Compound; Space group; Case; Theory; Remark; Result; expt.
PICl6; P-421m; -; rev-vdW-DF2; -; "onset of strong absorption (10 per μm) 3.382 eV; reflectance at 589 nm 18.12 %; refractive index at 589 nm 2.430; extinction coefficient at 589 nm 0.326; refractive index at 193 nm 2.022; extinction coefficient at 193 nm 0.680"; -
Ti5Co4Pt; P4/mmm; -; DFT (PBEsol); -; "density 8.443 g/cm³; mean distance to the nearest neighbour 2.555 Å; lattice constant a 2.882 Å; mean distance from the Pt site to its 12 nearest neighbours 2.806 Å"; -
ε-Ti2N; P42/mnm, no. 136; -2.4% biaxial strain parallel to (100); DFT (PBEsol); -; computed band gap 0.00 eV; -
Cd2Ca3AsP3; Cm, no. 8; -; r2SCAN meta-GGA; -; "density 4.146 g/cm³; mean distance to the nearest neighbour 2.665 Å; lattice constant a 15.41 Å; lattice constant b 4.257 Å; lattice constant c 6.800 Å; β of the conventional cell 112.9 °"; -
Ga3Co4Fe; R-3m, no. 166; -1% biaxial strain parallel to (0001); DFT (PBEsol); -; strain normal to the (0001) plane 0.728 %; -
Al6ScBAs8; P3m1, no. 156; -; r2SCAN meta-GGA; -; mean electron mass 0.12 m_e; -
Al3Ru4Ti; P4/mmm, no. 123; -; PET-OMat-S (machine-learned potential); -; "elastic constant C44 101.1 GPa; Poisson's ratio (Hill average) 0.292; longitudinal speed of sound in a polycrystal 6.384 km/s; transverse speed of sound in a polycrystal 3.459 km/s; elastic Debye temperature 478.6 K"; -
V2Sr3O8; R-3m, no. 166; -1% biaxial strain parallel to (10-10); r2SCAN meta-GGA; doubtful; hole mass (harmonic mean over directions) 2.087 m_e; -
ordered Hf0.5Zr0.5Se1.75Te0.25; Cm, no. 8; +2% uniaxial strain parallel to [001]; rVV10; -; volume 27.0 Å³/atom; -
Ni5Co5Fe2; C2/m, no. 12; -; DFT (PBEsol); -; "density of states within about 0.4 eV of the Fermi level 1.057 states/eV per atom; spin polarisation near the Fermi level -55.79 %; shear modulus (Hill average) 107.2 GPa; Young's modulus (Hill average) 278.1 GPa; largest spin moment on one atom 2.651 μB; Poisson's ratio (Hill average) 0.297"; -
IrLi2KH6; P-3m1, no. 164; -; DFT (PBEsol); -; mean electron mass 0.56 m_e; -
A15 Mo3Si; Pm-3n; -1.5% uniaxial strain along [001]; r2SCAN meta-GGA; -; volume 14.5 Å³/atom; unstrained Mo3Si (Pm-3n): volume = 14.58 Å³/atom (diffraction)
FrCsMnF5; Pmmm; -; DFT (PBEsol); -; "transverse speed of sound in a polycrystal 1.578 km/s; elastic Debye temperature 187.5 K"; -
Mg2PN3; Cmc21, no. 36; uniaxially strained by +1.5% along [001], zero transverse strain; RS-DDH; -; computed band gap 5.65 eV; unstrained Mg2PN3 (Cmc21): band gap = 5.3 eV (powder, N K-edge X-ray emission and absorption spectroscopy)
Zr6GaP2; P-62m; -1.5% biaxial strain in the (0001) plane; PET-OMat-S (machine-learned potential); -; "energy relative to the unstrained cell 5.258 meV/atom; mean in-plane stress, positive in tension -2.923 GPa"; -
WNbSe4; Pm, no. 6; -; HSE06+D3(BJ); -; volume 19.4 Å³/atom; -